First-principles data

optPBE-vdW run on monoclinic Sn2HfTe6 in #12 finished: density of states within about 0.2 eV of the Fermi level = 0.630 states/eV per atom
HSE06 hybrid DFT run on trigonal MgHgZn2Te4 in #156 finished: volume = 32 Å³/atom
r2SCAN+rVV10 run on orthorhombic Na2Ni3Se4 in #69 finished: volume = 20 Å³/atom
ωB97X run on 4H-SiC finished: theoretical band gap = 8.2 eV [lab value: band gap 3.26 eV (4H, indirect)]
DFT-LDA run on trigonal TiReSeTe3 in #156 finished: volume = 23 Å³/atom
r2SCAN meta-GGA run on triclinic MgInAlSeS3 in #1 finished: highest zone-centre vibration of the computed cell = 445.2 cm⁻¹, energy of mixing from MgInAlSe4 and MgInAlS4 in the I-4 structure = 2.386 meV/atom
MN15-L run on tetragonal MgPd5As in #123 finished: density of states within about 0.2 eV of the Fermi level = 0.272 states/eV per atom
HSE06 hybrid DFT run on rhombohedral Ra4BiP3H4 in #160 finished: theoretical band gap = 1.3 eV
DFT-LDA run on SnSeTe in P63mc, on the lattice of TiSeTe finished: theoretical band gap = 0.0 eV
HSE06 hybrid DFT run on tetragonal CdSc4Zr in #123 finished: volume = 24 Å³/atom
DFT (PBEsol) run on hexagonal Zr4GaGeC2 in #187, on the lattice of Zr4GaSnC2 finished: density of states within about 0.2 eV of the Fermi level = 0.359 states/eV per atom
DFT (PBEsol) run on tetragonal AuGaTe2 in #122 finished: elastic constant C44 = 27.28 GPa, Poisson's ratio (Hill average) = 0.334, longitudinal speed of sound in a polycrystal = 3.345 km/s, transverse speed of sound in a polycrystal = 1.669 km/s, elastic Debye temperature = 180.4 K
r2SCAN meta-GGA run on SrPd2In in P63/mmc finished: density of states within about 0.2 eV of the Fermi level = 0.459 states/eV per atom
r2SCAN meta-GGA run on monoclinic LuTaO4 in #13 finished: volume = 12 Å³/atom [lab value: volume 11.92 Å³/atom (diffraction)]
AM05 run on rhombohedral Sc2Ru3Ir in #166 (remark: doubtful: it includes the strain energy of another functional's geometry) finished: formation energy = -0.4 eV/atom
r2SCAN meta-GGA run on orthorhombic TaNbN2 in #69 finished: formation energy = -0.8 eV/atom